DFT results

At the SevenNet-l3i5+D3(BJ) (machine-learned potential) level, monoclinic Ba$_{2}$SiSSe$_{3}$ (P2$_{1}$/m, #11) (remark: without LO-TO splitting) shows a highest zone-center phonon of 485 cm-1.
According to PBEsol, rhombohedral Zr$_{2}$Ti$_{5}$C$_{3}$N$_{4}$ (R3m, #160) (+2.4% biaxial strain in the (0001) plane, other dimensions held) has a density of states within about 0.4 eV of the Fermi level of 0.330 states/eV per atom, an energy relative to the unstrained cell of 22.24 meV/atom and a mean in-plane stress, positive in tension of 13.89 GPa.
At the MS-B86bl level, rhombohedral Sn$_{2}$Te$_{3}$ (R$\bar{3}$m, #166) (-1.5% biaxial strain in the (0001) plane) shows a calculated band gap of 0.00 eV.
According to PBEsol, tetragonal LaPtPdIn$_{2}$ (P4/nmm, #129) has a lattice constant a of 4.260 Å, a lattice constant c of 12.13 Å, a density of 10.11 g/cm³ and a mean distance to the nearest neighbour of 2.795 Å.
At the r2SCAN level, rhombohedral LiLa$_{2}$FeO$_{6}$ (R$\bar{3}$, #148) (-3% biaxial strain in the (11-20) plane, other dimensions held) (remark: not the ground state; doubtful) shows an electron effective mass of 1.34 m_e.
According to PBEsol, NdSb2O4Cl (P4/mmm) has a density of 6.453 g/cm³, a mean distance to the nearest neighbour of 2.331 Å, a lattice constant a of 3.803 Å, a lattice constant c of 8.668 Å and a mean distance from the Sb site to its 4 nearest neighbours of 2.166 Å.
At the r2SCAN level, Cr3Si-type Ti$_{3}$Pt shows a volume of 15.9 Å³/atom. Experiment gives it a volume of 15.91 Å³/atom (diffraction).
At the SevenNet-0 (machine-learned potential) level, rhombohedral Ta$_{2}$CoCuAl$_{4}$ (R$\bar{3}$m, #166) (remark: without LO-TO splitting) shows a highest zone-center phonon of 375 cm-1.
According to r2SCAN, rhombohedral VHg (R$\bar{3}$m, #166) (remark: not the ground state; doubtful: it relaxed to a cell whose proportions differ from the given one's by over 8%) has a volume of 19.2 Å³/atom.
According to PBEsol, tetragonal U$_{2}$NBiS$_{2}$ (P$\bar{4}$m2, #115) has a formation energy of -0.57 eV/atom.
At the r2SCAN level, tetragonal Zn$_{3}$Se$_{2}$Te (I$\bar{4}$m2, #119) (+1% uniaxial strain along [100]) shows a volume of 24.7 Å³/atom.
According to LDA (VWN), Ta2WGe2 (P4/mbm) (+3% biaxial strain in the (001) plane, other dimensions held) has a density of states within about 0.2 eV of the Fermi level of 0.621 states/eV per atom.
According to r2SCAN, orthorhombic Cu$_{3}$AgO$_{4}$ (Cmmm, #65) has a formation energy of -0.55 eV/atom.
At the r2SCAN level, orthorhombic ordered Cu$_{2}$Cd$_{0.5}$Hg$_{0.5}$SnSe$_{2}$Te$_{2}$ (Amm2, #38) (on the lattice of Cu4ZnHgSn2Se4Te4) shows a mean distance to the nearest neighbour of 2.505 Å and a mean distance from the Cd site to its 4 nearest neighbours of 2.731 Å.
According to GAM, rhombohedral Li$_{2}$MnTeO$_{6}$ (R3, #146) (spins up-up-down) has a calculated band gap of 1.07 eV.
At the LDA level, tetragonal CaCoNiSi$_{2}$ (I$\bar{4}$, #82) (remark: doubtful: it includes the strain energy of another functional's geometry) shows an energy relative to the I-4m2 order of -6.741 meV/atom.
At the r2SCAN level, trigonal In$_{4}$N$_{2}$PAs (P3m1, #156) shows a formation energy of -0.03 eV/atom.
According to LDA, calcite-type manganese(II) carbonate has an electron effective mass of 1.60 m_e.
At the HSE06 level, rhombohedral Co$_{2}$RuSi$_{2}$ (R3m, #160) (on the lattice of Co2NiSi2) shows a magnetic moment of 0.39 μB/atom.
According to PBEsol, orthorhombic ordered Ga$_{0.2}$Al$_{0.8}$P$_{0.2}$As$_{0.8}$ (Imm2, #44) (on the lattice of InAl4PAs4) has a shear modulus (Hill average) of 40.44 GPa, a Young's modulus (Hill average) of 99.50 GPa, a Poisson's ratio (Hill average) of 0.230, a longitudinal speed of sound in a polycrystal of 5.650 km/s and a transverse speed of sound in a polycrystal of 3.345 km/s.
According to TPSS, cubic CaSc$_{2}$O$_{4}$ (Fd$\bar{3}$m, #227) has an electron effective mass of 0.85 m_e.
At the r2SCAN level, tetragonal CoPtNiGa (P4/nmm, #129) shows a magnetic moment of 0.56 μB/atom.
According to r2SCAN, MgPb4SSe4 (I4/m) has a volume of 27.3 Å³/atom.
At the r2SCAN level, orthorhombic NiGe (Pnma) (-1% uniaxial strain along [001]) shows a lattice constant a of 5.335 Å, a lattice constant b of 3.448 Å, a lattice constant c of 5.750 Å, a density of 8.246 g/cm³, a mean distance to the nearest neighbour of 2.322 Å and a shortest distance from Ni to its first shell of neighbours of 2.322 Å. In the lab, NiGe (Pnma) shows a = 5.4, b = 3.45, c = 5.85 Å (powder, X-ray diffraction, on the paper's own axes).
According to r2SCAN+rVV10, rhombohedral ZrV$_{3}$Se$_{8}$ (R$\bar{3}$m, #166) has a volume of 22.4 Å³/atom.
At the rev-vdW-DF2 level, hexagonal W$_{2}$MoSe$_{6}$ (P$\bar{6}$m2, #187) (+1.5% biaxial strain in the (0001) plane) (remark: doubtful) shows an electron effective mass of 0.77 m_e.
At the SCAN level, cubic AgPd$_{2}$Zn (Fm$\bar{3}$m, #225) shows a formation energy of -0.31 eV/atom.
According to PBEsol, tetragonal ordered TiGe$_{0.5}$Si$_{0.5}$O$_{4}$ (I$\bar{4}$, #82) (on the lattice of Hf2GeSiO8) (remark: doubtful) has an electron effective mass of 2.52 m_e.
According to HSE06, tetragonal Sr$_{2}$MnGe$_{2}$OS$_{6}$ (P$\bar{4}$2$_{1}$m, #113) (spins alternating (100) planes) (remark: doubtful: it includes the strain energy of another functional's geometry) has an energy relative to the ferromagnetic start of -5.79 meV per Mn atom.
At the r2SCAN+D3(BJ) level, monoclinic AgSbS$_{16}$F$_{6}$ (C2/c, #15) (at 0.5 GPa) shows a volume of 20.7 Å³/atom. As measured, AgSbS16F6 (C2/c) at ambient pressure has a volume of 21.92 Å³/atom (diffraction).
According to LDA, trigonal Bi$_{2}$CN$_{2}$O$_{2}$ (P$\bar{3}$m1, #164) has an electron effective mass of 0.65 m_e.
According to PBEsol, rhombohedral Zr$_{2}$IrRu$_{3}$ (R$\bar{3}$m, #166) (-0.75% biaxial strain in the (0001) plane) (remark: doubtful: the average over energy may be far from the value at the Fermi level itself, and can even change the other way) has a density of states within about 0.2 eV of the Fermi level of 1.088 states/eV per atom.